Compound, Symmetry, System, experimental value, Theory, Remark, Result
AgSn4Se5, #87, "(1 1 0) surface plane, 19.6 Å film", -, PBEsol+D3, -, E_vac − E_F 4.51 eV
TiWP2, #164, "(10-10) surface plane, 11.0 Å film", -, r²SCAN, -, E_surf 1.62 J m⁻²
BaCaIr2N2, #115, "sodium dopant on a calcium site, 1 in 4", -, PBEsol, doubtful, density of states within about 0.4 eV of the Fermi energy 0.423 states/eV per atom
FePd3Ni4, I4/mmm, -, -, PBEsol+DMFT, -, max. long-lived d moment (PM state) 2.813 Bohr magnetons; max. d-shell μ_inst 2.952 Bohr magnetons
Cu4Sn2Te5S, #1, -, -, SevenNet-0 (machine-learned potential), -, Hill-averaged shear modulus G_H 9.15 GPa; Young's modulus (Voigt–Reuss–Hill average) 25.72 GPa; maximum phonon frequency at Γ (simulation cell) 276.3 1/cm; enthalpy of mixing ΔH_mix from the Cc end members Cu2SnS3 and Cu2SnTe3 9.422 meV atom⁻¹; Poisson's ratio (Hill) 0.405; longitudinal wave velocity of the polycrystalline aggregate 3.149 km/s
Ni2CuAl5, #160, "neutral aluminum vacancy (site 2 of 5), 32-atom cell, from the pure elements", -, PBEsol, -, formation energy E_f 0.88 eV
YbCuPbSe3, #63, "neutral hydrogen interstitial defect, 36-atom cell", -, r²SCAN, -, greatest distance moved by any host atom 0.703 Å
Hf3Zr2S2Se8, #8, -, -, HSEsol+SOC, -, calculated energy band gap 0.93 eV
MgIrO4, P21/c, "(001) surface, 5.0 Å film", -, SG4, -, density of states within about 0.2 eV of the Fermi energy 0.855 states/eV per atom
MgIr2, #194, -, -, vdW-DF, -, density of states within about 0.4 eV of the Fermi energy 0.727 states/eV per atom
Sc3PdGa2, -, "(101)-oriented slab, about 9 Å thick ({310} on the underlying cubic axes), with Al for the outermost Ga", -, r²SCAN, -, density of states within about 0.2 eV of the Fermi energy 0.747 states/eV per atom
MgZnO2, #33, "(1 0 0) surface plane, 14.1 Å film", "MgZnO2 (alloy, P63mc): band gap 4.5 eV (film)", PBEsol, -, calculated smallest valence-to-conduction band gap at the same k-point 1.861 eV